| Crystal | Symmetry | System | Theory | Volume [Å³ per atom] | expt. |
|---|---|---|---|---|---|
| Hf$_6$C$_2$N$_5$ | #12 | - | r²SCAN | 11.7 | - |
| aluminium monobromide | #216 | - | r²SCAN | 44.0 | - |
| Cr$_3$GaTe$_8$ | #164 | - | r²SCAN+rVV10 | 26.3 | - |
| MgBe4N3 | P-3m1 | no spin | r²SCAN | 7.9 | - |
| MnP-type palladium monosilicide | - | - | r²SCAN | 14.8 | volume = 14.51 Å³/atom (diffraction) |
| Al$_2$Mn$_3$Si$_4$ | #5 | - | r²SCAN | 11.8 | - |
| Ca$_7$GeTe$_8$F$_{48}$ | #44 | - | r²SCAN | 18.9 | - |
| La3BiO3 | P42/mnm | - | r²SCAN+rVV10 | 22.4 | - |
| GaNi$_6$Ge$_2$Sb | #156 | - | r²SCAN | 13.3 | - |
| Ru$_4$PbAg$_3$O$_{12}$ | #160 | - | r²SCAN | 13.0 | - |
| AcLi$_6$Sb$_3$ | #166 | - | r²SCAN | 21.8 | - |
| SnCoPa | #216 | - | r²SCANh | 21.5 | - |
| Ga5B3P8 | P-4 | - | r²SCAN+rVV10 | 16.5 | - |
| ordered CaHf$_{0.5}$Ti$_{0.5}$O$_3$ | #14 | - | r²SCAN+U | 11.9 | - |
| SnPd$_4$Sb$_3$ | #44 | - | r²SCAN | 20.4 | - |
| K3DySc2O6 | C2/m | - | HSE06 | 14.5 | - |
| Na2CoCuAl4Si2 | I4/mmm | - | r²SCAN | 16.8 | - |
| ScSbO$_4$ | #14 | - | r²SCAN+rVV10 | 11.7 | - |
| MgAg$_2$O$_4$ | #88 | - | r²SCAN | 11.4 | - |
| CdLi$_2$SiTe$_4$ | #12 | - | HSE06+D3 | 26.2 | - |
| AuCuBa | #194 | - | r²SCAN | 26.5 | - |
| Al$_2$CdAgLiS$_5$ | #21 | - | r²SCAN+rVV10 | 21.2 | - |
| Hf$_2$Sc$_2$CsN$_5$ | #12 | no spin | r²SCAN+rVV10 | 16.1 | - |
| Th$_3$C$_4$As | #23 | - | r²SCAN+rVV10 | 19.1 | - |
| AsBr3Rb4 | P21 | - | r²SCAN+rVV10 | 38.5 | - |
| Pt$_4$SrP$_6$ | #148 | - | r²SCAN | 17.4 | - |
| TiHf$_2$O$_6$ | #61 | - | r²SCAN | 10.9 | - |
| Zn$_3$Mg$_{12}$GeSe$_{16}$ | #217 | - | HSEsol | 25.5 | - |
| SnAs2 | Pa-3 | - | r²SCAN+rVV10 | 23.9 | - |
| W$_{19}$S$_{36}$ | #146 | - | r²SCAN+rVV10 | 18.4 | - |
| Sc$_2$CSe | #166 | - | r²SCAN | 16.3 | - |
| Ti$_2$Hf$_3$C | #194 | - | PBEsol | 17.1 | - |